Computed values

At the DFT (r2SCAN) level, Ca4AsCl5 [C2/m] shows a volume of 28.1 Å³ per atom.
According to DFT-PBEsol, NbB3 [C2/c] has a volume of 8.5 Å³ per atom.
At the PBE0 level, Ba4CaMnSi8B4O28 [Fmm2] shows a volume of 13.2 Å³ per atom.
At the revTPSS level, YSi3 [I4/mmm] shows a volume of 17.2 Å³ per atom.
At the DFT (r2SCAN) level, Ba8ZrTi7O24 [I4mm] shows a volume of 13.2 Å³ per atom.
At the B3LYP level, CaMg7Hg8O16 [C2/m] shows a volume of 14.3 Å³ per atom.
According to r2SCAN+rVV10, In3AlSb4 [P-43m] has a volume of 33.2 Å³ per atom.
According to DFT (r2SCAN), CoGa2F9 [C2/m] has a volume of 13.5 Å³ per atom.
At the DFT (r2SCAN) level, TiPt8 [I4/mmm] shows a volume of 15.2 Å³ per atom. In the lab, it shows a volume of 14.96 Å³/atom (diffraction).
According to DFT (r2SCAN), La4Ni3Ru [Pmm2] has a volume of 22.8 Å³ per atom.
At the DFT (r2SCAN) level, NbMo2Si6 [I4/mmm] shows a volume of 13.8 Å³ per atom.
At the r2SCAN+rVV10 level, Bi4TeS5 [C2/m] shows a volume of 29.6 Å³ per atom.
At the hybrid DFT (HSE06) level, inverse spinel MgGa2O4 [Imma] shows a volume of 10.1 Å³ per atom.
According to r2SCAN+rVV10, Ba3ScSb3 [R3c] has a volume of 35.5 Å³ per atom.
According to r2SCAN+D4, MoTeSe [P-3m1] has a volume of 23.2 Å³ per atom.
According to B3LYP, Lu7Bi8RuO32 [P1] has a volume of 13.9 Å³ per atom.